kesterite-type Cu2ZnSnS4, +2.4% biaxial (110) strain at constant perpendicular cell length
functional: BEEF-vdW
strain energy per atom: 10.11 meV/atom
average in-plane stress (tensile positive): 3.181 GPa

rhombohedral SrVF6 (space group R-3m, #166), ferromagnetic (10-10) sheets with alternating magnetization
functional: optB88-vdW
maximum local spin moment: 0.901 Bohr magnetons

monoclinic YAgAl (space group C2/m, #12)
functional: PET-OMat-S (machine-learned potential)
remark: without LO-TO splitting
highest Γ-point phonon frequency: 318 cm^-1

monoclinic Se (space group C2/m, #12), 8 GPa
functional: rVV10
remark: doubtful: the k-mesh, or the interpolation on it, may be too coarse
theoretical density: 5.934 g/cm^3
mean nearest-neighbour distance: 2.285 angstrom
minimum nearest-neighbour distance for Se: 2.285 angstrom
experiment: Se (grey, P3121) at ambient pressure: density 4.82 g/cm³ (293 K)

trigonal TiPt2S2Se4 (space group P-3m1, #164), (0001)-plane biaxial strain: +1%
functional: rev-vdW-DF2
DOS within ~0.2 eV of E_F: 0.398 states/eV per atom
strain energy per atom: 1.857 meV/atom
average in-plane stress (tensile positive): 1.488 GPa

tetragonal Cs2HAuI6 (space group I4/mmm, #139)
functional: DFT (PBEsol)
remark: doubtful
directionally averaged hole effective mass (harmonic mean): 0.976 m0

tetragonal FeCo4In5 (space group P4/mmm, #123)
functional: MACE-MPA-0 (machine-learned potential)
V/N: 16 Å^3/atom

pyrite-type GeN2 (space group Pa-3, #205), (001)-plane biaxial strain: +1%
functional: GW (G₀W₀@PBEsol)
calculated band-gap energy: 3.5 eV

trigonal Pt3Co5Pd2 (space group P3m1, #156), lattice parameters set to Fe3Co5Pd2 values
functional: DFT (r2SCAN)
mean nearest-neighbour distance: 2.484 angstrom
average of the 12 shortest interatomic distances from the Pt site: 2.622 angstrom

BeZn4S3Se2 (space group R3m)
functional: CAM-B3LYP
calculated band-gap energy: 5.4 eV

orthorhombic Ce2Li2O2TeS (space group Imma, #74)
functional: HSEsol
maximum local spin moment: 0.964 Bohr magnetons

orthorhombic TaW7 (space group Cmmm, #65)
functional: GFN1-xTB (tight binding)
wavenumber of the lowest-lying optical phonon at the Brillouin zone centre (negative if imaginary): 110.3 cm^-1

La4Y2C3Se3 (space group C2/m)
functional: HISS
calculated band-gap energy: 0.7 eV

cubic TiTaMoCo (space group F-43m, #216)
functional: MACE-MPA-0 (machine-learned potential)
v_L (polycrystal): 5.466 km s⁻¹
polycrystalline transverse sound velocity: 2.793 km s⁻¹
Debye temperature from elastic wave velocities: 377.6 K

orthorhombic SiN (space group Pnnm, #58)
functional: DFT (PBEsol)
calculated smallest direct gap: 2.194 eV

rhombohedral Pd2Se3 (space group R-3m, #166), 3 GPa
functional: rVV10
DOS within ~0.2 eV of E_F: 0.563 states/eV per atom

orthorhombic InAlAsSb (space group Pmmn, #59)
functional: hybrid DFT (HSE06)
remark: doubtful: it includes the strain energy of another functional's geometry
formation enthalpy: 0.0 eV per atom

cubic BaTiS3 (space group Pm-3m, #221)
functional: MACE-MPA-0 (machine-learned potential)
V/N: 22 Å^3/atom
experiment: BaTiS3 (P63/mmc): volume 22.92 Å³/atom (diffraction)

tetragonal Mg2CuAlS4 (space group I-42m, #121)
functional: mTASK
remark: doubtful
directionally averaged hole effective mass (harmonic mean): 5.175 m0

C7BrF4N (space group Pna21), at 1 GPa
functional: r²SCAN+D3(BJ)
directionally averaged hole effective mass (harmonic mean): 2.922 m0

Sc2Hf5ZrN8 (space group I4/mmm), at 6 GPa
functional: DFT (PBEsol)
DOS within ~0.4 eV of E_F: 0.276 states/eV per atom

monoclinic Ba2CaNbS6 (space group C2/m, #12)
functional: SevenNet-0 (machine-learned potential)
remark: without LO-TO splitting
highest Γ-point phonon frequency: 394 cm^-1

A15 V3Sn, (111)-plane biaxial strain: -1%
functional: r²SCAN+SOC
strain energy per atom: 1.091 meV/atom
average in-plane stress (tensile positive): -0.954 GPa

cubic Li2MoO4 (space group Fd-3m, #227)
functional: vdW-DF-C09
Voigt–Reuss–Hill shear modulus: 44.36 GPa
Young's modulus E in the Hill approximation: 110.7 GPa
elastic stiffness coefficient c11: 122.5 GPa
elastic stiffness coefficient c12: 48.44 GPa
elastic stiffness coefficient c44: 50.03 GPa